Simulation summary

KAgF5, (100) film, about 13 Å thick (on the ordered crystal's own axes), with Br for the outermost F by DFT (PBEsol) => ⟨dNN⟩ 2.104 Å, thickness between the outermost atoms 13.56 Å, nearest-neighbour separation between a substitutional atom and the host film 2.400 Å
IrCuZnGa intermetallic (space group I-4m2, no. 119), (100) slab, 7.6 Å thick by vdW-DF-C09 (remark: doubtful: it includes the strain energy of another functional's geometry) => γ_surf 2.12 J m-2
InSbSe3, Ti substituting for In in a sheet, 1 in 4 by EV93 (remark: doubtful: the moment doesn't fit the electron count, so bands are partly filled on this k-mesh) => net spin magnetisation per cell 0.779 Bohr magnetons, largest on-site spin moment 0.636 Bohr magnetons
Hf3S5Te (space group P31m, no. 157), 2D sheet, 4-layer by DFT (r2SCAN) => calculated Eg 1.04 eV
CsCl-type ruthenium monoaluminide, Mn_Al defect, sublattice concentration 1/16 by hybrid DFT (HSE06) => mean density of states in a window of roughly ±0.4 eV centred on EF 0.499 states/eV per atom, spin polarization ratio near the Fermi energy -22.69 %, largest on-site spin moment 3.700 Bohr magnetons
Mg4SiGeO8 (space group F-43m) by AM05 => cell volume per atom 9.8 Å3/atom
AgBr4CsCuLi (space group C2, no. 5) by DFT (r2SCAN) => formation energy -1.24 eV atom⁻¹
Mg2Zn3S4Se (space group Cm) by DFT (r2SCAN) => formation energy -1.22 eV atom⁻¹
Co2Pt6Cu5Ni3 intermetallic (space group C2, no. 5) by DFT (r2SCAN) => average distance d_avg from Ni to the 12 nearest atoms 2.619 Å, average distance d_avg from Cu to the 12 nearest atoms 2.638 Å
YRuGa intermetallic (space group P-6m2, no. 187), neutral V_Ga defect, pure-element reservoirs, 36-atom supercell by DFT (r2SCAN) => E_f 2.01 eV
CaLa3Se4 (calcium lanthanum selenide) (space group Cmmm, no. 65), I_Se defect (next to 2 Ca and 4 La), sublattice concentration 1/16 by DFT (LDA) (remark: doubtful: it includes the strain energy of another functional's geometry) => substitution energy E_sub 1.45 eV
Sc6Pd4CuAg (space group I4/mmm) by PET-MAD-S 1.6 (machine-learned potential) => formation energy -0.70 eV atom⁻¹
Li5Y3 (space group Amm2) by HSE03 (remark: doubtful) => bulk modulus B 24 GPa
La6RhCo2 intermetallic (space group P-31m, no. 162) by hybrid DFT (HSE06) (remark: doubtful: it includes the strain energy of another functional's geometry) => formation energy -0.14 eV atom⁻¹
LaPtAuAl2 (space group P4/nmm), (100) surface, 8.7 Å film by DFT (LDA) (remark: doubtful: it includes the strain energy of another functional's geometry) => γ_surf 1.38 J m-2
WPd4 intermetallic (space group I4/m, no. 87), (001) slab, 5.7 Å thick by DFT (r2SCAN) => ⟨dNN⟩ 2.602 Å, slab thickness between the outermost nuclei 3.965 Å, minimum nearest-neighbour distance 2.531 Å
Si3GeC4 (space group Cm) by DFT (r2SCAN) => cell volume per atom 10.7 Å3/atom
BeZn4S5 (beryllium zinc sulfide) (space group R3m, no. 160), (11-20) slab, 7.4 Å thick by r2SCAN+D3(BJ)-ATM (remark: doubtful: it includes the strain energy of another functional's geometry) => γ_surf 0.62 J m-2
SrPtAuAl5 intermetallic (space group Imm2, no. 44), (100) slab, 8.2 Å thick by vdW-DF2 => work function Φ 3.83 eV
ordered RhGa0.25Al0.75 (space group P4/mmm, no. 123) by vdW-DF-C09 => mean density of states in a window of roughly ±0.4 eV centred on EF 0.376 states/eV per atom
SrIrCuZn (space group R3m), (11-20) surface, 8.6 Å film by mBEEF => work function Φ 3.62 eV
K3PdH5 (potassium palladium hydride) (space group P4/mbm, no. 127), neutral V_H defect (1-fold site), 36-atom simulation cell by r2SCAN0 => calculated largest gap near EF 2.635 eV, calculated HOMO-LUMO gap 2.635 eV, net spin magnetisation per cell 1 Bohr magnetons, largest on-site spin moment 0.219 Bohr magnetons
Ga2AlP3 (gallium aluminum phosphide) (space group C222, no. 21) by DFT (r2SCAN) => harmonic average of the effective mass of holes over crystal directions 0.274 m₀
face-centered cubic palladium (111), 13.4 Å thick by r2SCAN+rVV10 => work function Φ 5.30 eV [measured: work function 5.67 eV ((111) face, from a review of measurements)]
Cs2CaI4 (cesium calcium iodide) (space group I4/mmm, no. 139) by SevenNet-0 (machine-learned potential) => formation energy -1.72 eV atom⁻¹
Ag2SeSrTe (space group P3m1, no. 156) by MACE-MPA-0 (machine-learned potential) => C44 6.79 GPa, Poisson's ratio (Voigt–Reuss–Hill average) 0.365, polycrystalline longitudinal elastic wave velocity vl 3.045 km s⁻¹, transverse acoustic velocity vT in polycrystalline form 1.404 km s⁻¹, θD^el 155.9 K
Ni2Al5 intermetallic (space group C2/c, no. 15), (001) slab, 16.5 Å thick by hybrid DFT (HSE06) => mean density of states in a window of roughly ±0.2 eV centred on EF 0.284 states/eV per atom
ScCuZrSe4 (scandium copper zirconium selenide) (space group Imma, no. 74), neutral V_Se defect (next to 1 Cu, 2 Sc and 1 Zr), pure-element reservoirs, 28-atom supercell by MACE-MPA-0 (machine-learned potential) => E_f 2.53 eV
MgZr3Rh4 intermetallic (space group R-3m, no. 166) by DFT (r2SCAN) => unit cell dimension a 4.595 Å, lattice parameter c 22.47 Å
Na8Cu5O10 (sodium copper oxide) (space group Cm, no. 8), neutral V_Na defect (site 4 of 5), pure-element reservoirs, 46-atom supercell by hybrid DFT (HSE06) (remark: doubtful: it includes the strain energy of another functional's geometry) => E_f 2.21 eV
TaWN2 (tantalum tungsten nitride) (space group P3m1, no. 156), (11-20) slab, 7.5 Å thick by DFT (r2SCAN) => ⟨dNN⟩ 1.970 Å, slab thickness between the outermost nuclei 6.918 Å, minimum nearest-neighbour distance 1.895 Å
ScZr2Zn6 intermetallic (space group P6/mmm, no. 191), (10-10) slab, 12.8 Å thick by PET-MAD-S 1.6 (machine-learned potential) => γ_surf 1.77 J m-2